Na5AuCl4 [I4/mmm]
functional: r2SCAN+rVV10
mean atomic volume: 23 A^3/atom

Ti2RhAu [P4/mmm]
functional: r2SCAN
mean atomic volume: 16 A^3/atom

Y8CTe3S3 [R-3m]
functional: r2SCAN+rVV10
mean atomic volume: 25 A^3/atom

Au₂Mg₄Pd₃ [#12]
functional: r2SCAN
mean atomic volume: 16 A^3/atom

CdF₆KRh [#74]
functional: r2SCAN
mean atomic volume: 17 A^3/atom

As₃LaV [#57]
functional: r2SCAN
mean atomic volume: 21 A^3/atom

Ag₂I₄Mn [#111]
functional: r2SCAN+U+rVV10
mean atomic volume: 36 A^3/atom

FeH₆Li₄ [#167]
functional: r2SCAN
mean atomic volume: 8 A^3/atom

Pd₄Sr₅ [#12]
functional: r2SCAN
mean atomic volume: 30 A^3/atom

AuPt₃ [#221]
functional: r2SCAN
mean atomic volume: 16 A^3/atom

ZrW6Mo [P4/mmm]
functional: r2SCAN
mean atomic volume: 16 A^3/atom

GeLaMg₂Sn [#107]
functional: r2SCAN
mean atomic volume: 25 A^3/atom

La2ScIn [P4/mmm]
functional: r2SCAN
mean atomic volume: 29 A^3/atom

Cl₃I₃KTa [#160]
functional: r2SCAN+rVV10
mean atomic volume: 39 A^3/atom

F₆NaRuTl [#149]
functional: r2SCAN
mean atomic volume: 18 A^3/atom

GeS [#87]
functional: r2SCAN+rVV10
mean atomic volume: 25 A^3/atom
experimental value: GeS (Pnma): volume 20.54 Å³/atom (diffraction)

ordered RhGe₀.₂₅Si₀.₇₅ [#6]
functional: r2SCAN
mean atomic volume: 14 A^3/atom

Ba₂CuGe₄Pt₃ [#115]
functional: r2SCAN
mean atomic volume: 21 A^3/atom

Cu11Al9 [C2/m]
functional: r2SCAN
mean atomic volume: 14 A^3/atom

InSY₂ [#160]
functional: r2SCAN+rVV10
mean atomic volume: 25 A^3/atom

Lu₂O₁₂W₃ [#15]
functional: r2SCAN
mean atomic volume: 13 A^3/atom

β-Br₄Si
functional: r2SCAN+rVV10
mean atomic volume: 33 A^3/atom
experimental value: volume 33.91 Å³/atom (147 K, diffraction)

CrLi₂O₆Po [#146]
functional: r2SCAN
mean atomic volume: 11 A^3/atom

CrO₆PbPt [#163]
functional: r2SCAN
mean atomic volume: 12 A^3/atom